First-principles data

CdSiN<sub>2</sub> (R3m, #160), lattice fixed to that of ZnSiN<sub>2</sub> by PBE+D3(BJ) -> calculated electronic band gap 0.2 eV
CoPd<sub>3</sub>Si<sub>4</sub> (Pm, #6), +2.4% equibiaxial strain in (001) by DFT (PBEsol) -> unit-cell edge length a 5.599 Å, lattice constant b 3.421 Å, c 5.862 Å, density ρ 7.255 g cm⁻³, mean nearest-neighbour distance 2.357 Å, min. Si–1NN distance 2.308 Å
h-BN (P6<sub>3</sub>/mmc, #194) by rev-vdW-DF2 -> Hill shear modulus 92.05 GPa, E<sub>VRH</sub> 225.4 GPa, elastic tensor component C<sub>11</sub> 874.7 GPa, elastic tensor component C<sub>12</sub> 195.1 GPa, elastic tensor component C<sub>13</sub> -2.93 GPa; vs measured: Young's modulus 84 GPa (h-BN, ceramic, 298 K), C11 811 GPa (hexagonal layered, inelastic x-ray scattering), C12 150 GPa (hexagonal); BN (cubic, F-43m): shear modulus 409 GPa
Sr2HfGeO6 (Fm-3m), on the lattice of Sr2HfSnO6 by DFT (PBE) -> mean nearest-neighbour distance 2.191 Å, mean bond length between the Ge site and its 6 nearest neighbours 1.992 Å
H<sub>2</sub>FeO<sub>2</sub>, two-dimensional structure, biaxial strain ε<sub>∥</sub> = +0.5% by MACE-MPA-0 (machine-learned potential) -> E<sub>strain</sub> 0.226 meV/atom, avg. in-plane σ<sub>2D</sub> (tension > 0) 0.376 N/m
Hf<sub>2</sub>WTaO<sub>8</sub> (Cmmm, #65), -3% equibiaxial strain in (001) by DFT (PBEsol) -> calculated electronic band gap 0.0 eV
α-MnS (Fm-3m), at 3 GPa by DFT-LDA (remark: not the ground state) -> atomic volume 14 A^3/atom; vs measured: MnS (Fm-3m) at ambient pressure: volume 17.82 Å³/atom (diffraction)
TaCoSi (Pnma, #62) by DFT (PBE) -> magnetization M 0.0 μB/atom